First-principles data

compound  symmetry  method  remark  mean atomic volume [Å^3/atom]  lab value
Li2TlAsS4  I-42m, no. 121  DFT-PBEsol  -  21.7  -
WTaPt2  C2/m, no. 12  PET-OMat-S (machine-learned potential)  -  16.0  -
MgLa2MnO6  R-3, no. 148  SevenNet-l3i5 (machine-learned potential)  -  12.0  -
SrCaB4C4  I422  DFT-HSE06  -  11.3  -
Rb2CuAuO4  Amm2, no. 38  DFT-PBEsol  doubtful: it relaxed to a cell whose proportions differ from the given one's by over 8%  20.5  -
FrLuS2  R-3m  DFT-HSE06  -  28.8  -
MnSbSe2Br  Pnma, no. 62  DFT-HSE06  not the ground state  26.4  volume = 25.57 Å³/atom (diffraction)
Cs8Ag3AuBi4  C2/m  PET-OMAD-S (machine-learned potential)  -  41.9  -
HfCoZn  P2_1/m, no. 11  DFT-r2SCAN  -  14.8  -
Pt4BiSb3Se4  Cm, no. 8  PET-MAD-S 1.6 (machine-learned potential)  -  23.1  -
Mg2Cd3S4Te  R3m, no. 160  PET-OMat-S (machine-learned potential)  -  27.0  -
KCdBi  P4/nmm, no. 129  DFT-PBEsol  -  33.0  -
Sc6O5  C2/m, no. 12  DFT-PBEsol  -  11.8  -
InGa2Te2Se  Cm, no. 8  PET-MAD-S 1.6+D3(BJ) (machine-learned potential)  -  30.2  -
Co4Fe3Ni  P-4m2, no. 115  DFT-PBEsol  -  10.7  -
Zr2Zn3  Fdd2  DFT-PBEsol  -  17.2  -
La6AlTe2  P-62m, no. 189  r2SCAN+D3(BJ)-ATM  -  32.0  -
Zr2Ga  P6_3/mmc, no. 194  r2SCAN+rVV10  -  19.8  Zr2Ga (I4/mcm): volume = 20.39 Å³/atom (diffraction)
Fe3CoPdNi  Pm, no. 6  DFT-PBEsol  -  11.6  -
Pd5Ag2Cu2Sn3  Imm2, no. 44  PET-MAD-S 1.6 (machine-learned potential)  -  16.3  -
PdAgZn2  P4/mmm, no. 123  PET-MAD-S 1.6 (machine-learned potential)  -  14.8  -
PdPt5NiSn  Pmmm, no. 47  DFT-PBEsol  -  14.9  -
Pd3Al  Pm-3m  EAM (force field)  -  15.2  -
MgAgCu2  I4/mmm, no. 139  EAM (force field)  -  16.0  -
MgGaAlSe2TeS  P1, no. 1  DFT-HSE06  -  26.4  -
Cs8AgAuBr6  Immm  DFT-PBEsol  -  46.7  -
ZrTiNi4Si12  C2/m  DFT-PBEsol  -  14.3  -
MgFe2  P6_3/mmc, no. 194  PET-OMat-S (machine-learned potential)  -  13.8  -
Ba4SrCaO6  C2/m, no. 12  DFT-HSE06  -  19.2  -
Pu2Pd2In  P4/mbm  DFT-PBEsol  not the ground state  21.6  -
CrB-type TaB  -  DFT-r2SCAN  -  11.3  volume = 11.21 Å³/atom (diffraction)
Mg3SnSTe3  Cm, no. 8  DFT-HSE06  -  25.6  -